First-principles data

* Rh2Pt4In7Sn (Pm), +1.6% strain applied along the [100] axis: HSE06 hybrid DFT density of electronic states g(E) within roughly 0.4 eV on either side of the Fermi level 0.404 states/eV per atom
* cadmium diarsenate (P-1): r2SCAN meta-GGA V/N 13.9 Å^3/atom [experiment: Cd2As2O7 (C2/m): volume = 13.55 Å³/atom (293 K, diffraction)]
* As2S2Se (R3m): vdW-DF harmonic mean of the directional hole effective masses 0.593 m0
* In3GaAl6As6Sb4 (C2), -1% strain applied along the [100] axis: r2SCAN meta-GGA harmonic mean of the directional hole effective masses 0.178 m0, E_strain 0.537 meV atom⁻¹, uniaxial tensile stress (negative in compression) -0.623 GPa
* GaBi4Se7 (P-3m1): HSE06 hybrid DFT density of electronic states g(E) within roughly 0.4 eV on either side of the Fermi level 0.228 states/eV per atom
* Cd4ZnSe3STe (C2), ordered C2 structure with 50% unlike-atom pairs: Stillinger-Weber (force field) transverse elastic wave velocity in the polycrystal 2.254 km/s, elastic-constant Debye temperature T_D 248.8 K
* lead titanium oxide (Amm2): DFT-LDA (remark: doubtful: it includes the strain energy of another functional's geometry) heat of formation -2.57 eV per atom [experiment: PbTiO3 (P4mm): formation enthalpy = -1194 kJ/mol (298 K, Kubaschewski's thermochemical tables)]
* Cu2Ge2SSe3 (I4/mmm), at 4 gigapascals: DFT (PBEsol) computed band gap 0.00 eV